DFT results

Q: What does SevenNet-0 (machine-learned potential) give for Hf2N2Se in P-3m1, no. 164?
A: The Hill-averaged shear modulus GH is 53.20 GPa, the Young's modulus (Voigt–Reuss–Hill average) is 144.1 GPa, the elastic constant C11 is 252.8 GPa, the elastic constant C12 is 147.1 GPa, the elastic constant C13 is 113.5 GPa and the elastic constant C33 is 234.2 GPa.

Q: What does MACE-MPA-0 (machine-learned potential) give for IrAl5 in C2/m, no. 12?
A: The volume is 15.1 Å³/atom.

Task: estimate the PBE+D3(BJ) result for rock-salt ZnS in Fm-3m (remark: doubtful: it includes the strain energy of another functional's geometry).
Answer: energy per atom referenced to the P3m1 structure 246.9 meV per atom

Q: What does EAM (force field) give for FePt2Ni in P4/mmm (-2% uniaxial strain along [001])?
A: The strain-induced change in total energy is 0.815 meV per atom and the uniaxial stress (tension positive) is -0.943 GPa.

Task: estimate the PET-OMAD-S (machine-learned potential) result for GeSb2Se4 in R-3m (remark: doubtful: it includes the strain energy of another functional's geometry).
Answer: energy per atom referenced to the I-4m2 structure 91.22 meV per atom

Task: estimate the PET-OMAD-S (machine-learned potential) result for AgCuIn in I4mm, no. 107.
Answer: heat of formation 0.04 eV per atom

Q: What does GW (G0W0@PBE) give for GeSiC2 in P3m1, no. 156?
A: The calculated Eg is 2.42 eV.

When NiAl (Pm-3m) is measured, the volume is 11.96 Å³/atom (diffraction).
Task: estimate the PBEsol result for beta-nickel monoaluminide.
Answer: volume 11.7 Å³/atom

Task: estimate the LDA result for Sn7ZnO8 in Cm (+2% uniaxial strain along [100], other dimensions held).
Answer: calculated Eg 0.36 eV

When unstrained SnO2 (rutile (cassiterite), P42/mnm) is measured, the highest zone-centre phonon is 773 cm⁻¹ (Raman).
Q: What does rigid-ion Morse (force field) give for rutile tin(IV) oxide in P42/mnm, no. 136 (-1.5% uniaxial strain along [001]) (remark: without LO-TO splitting)?
A: The highest Γ-point phonon frequency is 861 cm⁻¹.

Q: What does r2SCAN give for LaYAl2O6 in I-42m (remark: doubtful)?
A: The directionally averaged hole effective mass (harmonic mean) is 1.114 m_0.

Task: estimate the PBE0@PBE result for hafnium(IV) carbide (HfC) in P63mc, no. 186 (-0.5% biaxial strain in the (0001) plane).
Answer: calculated minimum vertical band gap 2.215 eV

Task: estimate the vdW-DF-C09 result for Sb10Te3 in R-3m, no. 166.
Answer: heat of formation -0.05 eV per atom

Q: What does PBE give for a two-dimensional (2D) nanosheet of indium(II) telluride (InTe) (+2% biaxial strain in its plane)?
A: The E_vac − E_CBM is 4.32 eV.

Q: What does LDA give for CdZn6O7 in Imm2?
A: The directionally averaged hole effective mass (harmonic mean) is 0.225 m_0.

Task: estimate the WC result for Ga5PAs4 in I-4 (+0.75% biaxial strain in the (001) plane).
Answer: strain-induced change in total energy 0.884 meV per atom and average in-plane stress (tensile positive) 0.856 GPa

Task: estimate the MACE-MPA-0 (machine-learned potential) result for Hf3Ru2CoAs3 in Amm2, no. 38.
Answer: heat of formation -0.78 eV per atom

Task: estimate the PET-MAD-S 1.6 (machine-learned potential) result for WTiSi4 in C2/m, no. 12.
Answer: Hill-averaged shear modulus GH 133.0 GPa and Young's modulus (Voigt–Reuss–Hill average) 311.2 GPa

In experiments on Se (P3121), the band gap is 1.74 eV (hexagonal, 300 K).
Q: What does HSE06 give for trigonal elemental selenium?
A: The calculated Eg is 1.62 eV.

Q: What does LDA give for Mn3Co3Si2 in P-4m2, no. 115 (remark: doubtful: it includes the strain energy of another functional's geometry)?
A: The heat of formation is -0.24 eV per atom.

Task: estimate the PBE0@PBE result for In2Ga2Se3Te in P3m1 (-2.4% biaxial strain in the (0001) plane, other dimensions held).
Answer: calculated Eg 2.02 eV

Measurements on unstrained AlN (wurtzite, P63mc) find a static permittivity of 9.14 (average).
Task: estimate the PBE result for aluminium nitride (AlN) (+3.6% shear strain between [0001] and [1-100]).
Answer: static dielectric constant κ 8.8

Task: estimate the SevenNet-0 (machine-learned potential) result for Cs2IBr in Fm-3m, no. 225 (-0.8% biaxial strain in the (001) plane).
Answer: strain-induced change in total energy 0.226 meV per atom and average in-plane stress (tensile positive) -0.084 GPa

Task: estimate the PBE result for BaMgTa2N4 in I-4m2, no. 119 (on the lattice of SrMgTa2N4).
Answer: density of states within about 0.2 eV of the Fermi energy 0.324 states/eV per atom

Q: What does MACE-MPA-0 (machine-learned potential) give for AlBiFe2O6 in R3?
A: The Hill-averaged shear modulus GH is 60.48 GPa, the Young's modulus (Voigt–Reuss–Hill average) is 160.6 GPa, the elastic constant C11 is 262.4 GPa, the elastic constant C12 is 128.8 GPa, the elastic constant C13 is 99.35 GPa and the elastic constant C33 is 227.8 GPa.

Q: What does mBJ give for ilmenite cadmium metatitanate in R-3, no. 148 (remark: doubtful)?
A: The directionally averaged hole effective mass (harmonic mean) is 2.097 m_0.

Q: What does PET-OMat-S (machine-learned potential) give for MgZn2Te3 in P3m1, no. 156 (+1.6% biaxial strain in the (11-20) plane)?
A: The volume is 31.8 Å³/atom.

As measured, Cu (Fm-3m) has a volume of 11.58 Å³/atom (diffraction).
Task: estimate the PBEsol result for bcc copper.
Answer: volume 11.4 Å³/atom

Q: What does PBE+D3 give for Mg3Cu2O5 in Immm?
A: The density of states within about 0.2 eV of the Fermi energy is 0.509 states/eV per atom, the degree of spin polarisation around EF is -100 % and the maximum atom-resolved spin moment is 0.654 Bohr magnetons.

Q: What does HSE06 give for MgCdNF in P3m1, no. 156 (+3% biaxial strain in the (0001) plane)?
A: The calculated Eg is 0.31 eV.

Q: What does PBEsol give for PtNi3Ge2Si2 in Pm, no. 6 (+2.4% biaxial strain in the (100) plane)?
A: The maximum first-shell bond length around germanium is 2.818 Å and the relative change in the (100) interplanar spacing is -2.328 %.

Q: What does optB88-vdW give for hcp hafnium metal?
A: The density of states within about 0.2 eV of the Fermi energy is 0.820 states/eV per atom and the mean Fermi speed is 3.903 10⁵ m/s.